Calculated properties

[hybrid DFT (HSE06)] Ag₂In₂Te₃S (space group C2): calculated band gap = 1.1 eV
[hybrid DFT (HSE06)] NaCaSnON (space group R3m): calculated band gap = 2.5 eV
[HSEsol] InAl3N4 (space group Pmn21): calculated band gap = 4.0 eV
[DFT (r2SCAN)] LiSr₂SiB₃O₉ (space group P6₃/m): calculated band gap = 5.7 eV
[DD-r²SCANH with spin-orbit coupling] NbCu3Po4 (space group P-43m): calculated band gap = 1.0 eV
[r²SCAN+U] ZnMnO₃ (space group R3̄): calculated band gap = 2.1 eV
[hybrid DFT (HSE06)] orthorhombic silicon disulfide: calculated band gap = 4.0 eV
[DFT (r2SCAN)] Hf₂₇CuC₂₆ (space group Fm3̄m), spin polarization neglected: calculated band gap = 0.0 eV
[PBE0] ZrMo₄C₄ (space group C2/m): calculated band gap = 0.0 eV
[hybrid DFT (HSE06)] CeNb₃O₉ (space group Pna2₁): calculated band gap = 1.8 eV
[DD-r²SCANH with spin-orbit coupling] Tl₄BeAl₄Si₂S₁₃ (space group I4̄c2): calculated band gap = 4.4 eV
[hybrid DFT (HSE06)] Zn2Ge2As3P (space group C2): calculated band gap = 1.4 eV
[hybrid DFT (HSE06)] Li₁₂Nb₄O₁₅(O₂) (space group Cm): calculated band gap = 5.2 eV
[hybrid DFT (HSE06)] Ruddlesden-Popper strontium orthotitanate (space group I4/mmm): calculated band gap = 3.5 eV; vs experimental value: optical gap 3.46 eV (from a Tauc plot for an indirect gap, at an unstated temperature, by diffuse reflectance, on a powder)
[evGW0] LiTa₅O₁₃ (space group Pmc2₁): calculated band gap = 4.4 eV
[DFT (r2SCAN)] Ga8Sn3O16 (space group P-3m1): calculated band gap = 2.2 eV
[DFT (r2SCAN)] IrInP₆ (space group Pn3̄): calculated band gap = 0.0 eV
[DFT (r2SCAN)] SrLaSc₂O₅F (space group Cmc2₁): calculated band gap = 4.6 eV
[hybrid DFT (HSE06)] CuMgBeAlS₄ (space group Pc): calculated band gap = 4.0 eV
[DD-r²SCANH with spin-orbit coupling] chalcopyrite zinc silicon arsenide: calculated band gap = 1.8 eV; vs experimental value: band gap 1.74 eV (experimental pseudodirect gap quoted from Landolt-Börnstein)
[hybrid DFT (HSE06)] Zn3SnPN5 (space group P21): calculated band gap = 2.8 eV
[hybrid DFT (HSE06)] HfBe₂C₂ (space group P3̄m1): calculated band gap = 0.0 eV
[HSE06 with spin-orbit coupling] GaBAs2 (space group I-42d): calculated band gap = 1.4 eV
[DFT (r2SCAN)] Ca3AsN (space group Pnma): calculated band gap = 1.3 eV